Calculated properties

Formula & Symmetry & System & Method & Remark & Result & measured \\
\hline
lithium aluminum oxide & R$\bar{3}$m, no. 166 & - & PBEsol+U+D3 & - & mean atomic volume 9.7 A^3/atom & LiAlO2 (P41212): volume = 10.43 Å³/atom (345 K, diffraction) \\
Pb$_{2}$GaSbO$_{6}$ & P4/mmm, no. 123 & - & LDA & doubtful & harmonic mean of the directional hole effective masses 0.762 m0 & - \\
InGa$_{3}$Se$_{4}$ & P3m1, no. 156 & - & SevenNet-l3i5+D3(BJ) (machine-learned potential) & - & mean atomic volume 25.7 A^3/atom & - \\
nickel arsenide & P6$_{3}$/mmc, no. 194 & started as wurtzite & revPBE & - & mean atomic volume 17.7 A^3/atom & NiAs (Cmc21): volume = 14.27 Å³/atom (diffraction) \\
rutile germania & - & +2% biaxial strain in the (001) plane & PBE & without LO-TO splitting & highest optical phonon frequency at Γ 755 cm⁻¹ & unstrained GeO2 (rutile-type, P42/mnm): highest zone-centre phonon = 873 cm⁻¹ (300 K, micro-Raman spectroscopy) \\
TiSSe & - & isolated sheet, +3% biaxial strain in its plane & PET-OMat-S (machine-learned potential) & without LO-TO splitting & highest optical phonon frequency at Γ 332 cm⁻¹ & - \\
LaMn$_{2}$Ge$_{2}$ & I4/mmm, no. 139 & -4.5% biaxial strain in the (001) plane & PBE & - & N(E) within ~0.2 eV of E$_{F}$ 0.634 states/eV per atom; near-E$_{F}$ spin polarization -9.65 %; highest spin moment of any atom 2.145 μ_B; E$_{strain}$ 40.35 meV atom⁻¹; average in-plane stress (σ$_{xx}$ + σ$_{yy}$)/2 (tensile > 0) -7.502 GPa & LaMn2Ge2 (I4/mmm): ordered moment = 3.13 μB (for Mn, roughly, the total of in-plane spiral and ferromagnetic components, at 28 K, by neutron diffraction, on a powder) \\
Mo$_{3}$CrN$_{4}$ & C2/m, no. 12 & +1% uniaxial strain along [0001] & PBEsol & - & longest Mo–neighbour distance in the first coordination sphere 2.163 Å; mean lateral strain ε$_{lat}$ -0.298 % & - \\